Simulation summary

PBEsol gives AgSbF6 (silver hexafluoroantimonate(V)) (space group Fm-3m, #225) a volume of 19.7 Å³ per atom. Experimentally, AgSbF6 (Ia-3) has a volume of 14.93 Å³/atom (diffraction). HISS gives IrPdCoFe3 (space group P3m1, #156) a magnetic moment of 2.13 μB per atom. rVV10 predicts that SnIrTe4 (space group P2/m, #10) has a lowest optical phonon at the zone centre (negative if imaginary) of 65.24 cm⁻¹. PBEsol gives ZnHf8 (space group I4/mmm, #139) (at 3 GPa) a density of states within about 0.2 eV of the Fermi level of 1.012 states/eV per atom. r2SCAN gives TiSc2O5 (space group Cmcm, #63) (+2.4% biaxial strain in the (001) plane, other dimensions held) (remark: doubtful) a hole mass (harmonic mean over directions) of 1.487 m_e. TPSS gives PtNbS2Se2 (space group Pm, #6) (at 3 GPa) a density of states within about 0.2 eV of the Fermi level of 0.476 states/eV per atom. r2SCAN+rVV10 gives Ta2Zr2C3 (space group C2/m, #12) a density of states within about 0.2 eV of the Fermi level of 0.296 states/eV per atom. HSE06 gives In2B4PSb5 (space group P3m1) (+1.5% biaxial strain in the (0001) plane, other dimensions held) a computed band gap of 0.00 eV. PBEsol predicts that NiPdCo4 (space group Amm2, #38) has a formation energy of 0.04 eV per atom. PBEsol+DMFT gives Mn3P4 (space group Immm, #71) a largest lasting moment of a d shell in the paramagnet of 3.489 μB and a largest instantaneous moment of a d shell of 3.647 μB. r2SCAN predicts that Cd3Mg2S4Se (space group I-4m2, #119) (on the lattice of Mg2Zn3S4Se) has a computed smallest direct gap of 2.591 eV. r2SCAN predicts that Sb3GaN4 (space group P3m1, #156) (on the lattice of In3GaN4) has a mean distance to the nearest neighbour of 2.077 Å and a mean distance from the Sb site to its 4 nearest neighbours of 2.224 Å. HSE06 predicts that Cr2TiS6 (space group C2/m, #12) (-0.75% uniaxial strain along [010]) has a computed band gap of 0.00 eV. Stillinger-Weber (force field) gives Zn2Cd2S2SeTe (space group Ama2) a transverse speed of sound in a polycrystal of 2.534 km/s and an elastic Debye temperature of 287.4 K. MACE-MPA-0+D3(BJ) (machine-learned potential) gives Zn2Pb2S3Se (space group R3m, #160) a volume of 21.1 Å³ per atom. GAM gives AgPdK5O2 (space group P4/mmm, #123) (remark: without LO-TO splitting) a highest zone-center phonon of 413 cm⁻¹.